formula & symmetry & system & functional & atomic volume [Å³ per atom] & measured \\
\hline
Al1 Mo3 & Pm-3m & - & DFT (PBEsol) & 15.1 & - \\
Mo1 Ru1 Si1 & F-43m & - & rev-vdW-DF2 & 16.3 & - \\
Ca2Pd2Mg & Immm & - & DFT (PBEsol) & 22.1 & - \\
β-magnesium silicide & - & - & PET-MAD-S 1.6+D3(BJ) (machine-learned potential) & 20.8 & volume = 21.34 Å³/atom (diffraction) \\
rock-salt YSb & Fm-3m & - & DFT (PBE) & 30.0 & volume = 29.28 Å³/atom (diffraction) \\
Al1 B1 Ga1 P3 & P3m1 & - & DFT (PBEsol) & 17.3 & - \\
PbF2 & Fm-3m & - & DFT (PBEsol) & 17.1 & volume = 18.02 Å³/atom (diffraction) \\
Pt2Al3 & P-3m1 & -1.5% biaxial strain in the (0001) plane & DFT (PBEsol) & 15.6 & - \\
Ba1 Ga1 Ge1 H1 & P3m1 & - & DFT-LDA & 20.0 & - \\
half-Heusler TiPtGe & F-43m & - & r2SCAN+SOC & 17.5 & - \\
cubic boron arsenide & - & +0.75% isotropic strain within the (001) plane & DFT (PBEsol) & 13.7 & unstrained BAs (F-43m): volume = 13.63 Å³/atom (diffraction) \\
lithium iodide & P6_3mc & - & SCAN & 32.7 & LiI (Fm-3m): volume = 27.00 Å³/atom (diffraction) \\
ZrW2 & Fd-3m & - & r2SCAN meta-GGA & 18.5 & volume = 18.36 Å³/atom (diffraction) \\
δ-Ni2Al3 & P-3m1 & - & DFT (PBEsol) & 13.5 & - \\
LiMgAgSn & F-43m & - & DFT-LDA & 17.6 & - \\
fluorite-type niobium dihydride & Fm-3m & - & PET-OMat-S (machine-learned potential) & 8.0 & volume = 7.92 Å³/atom (diffraction) \\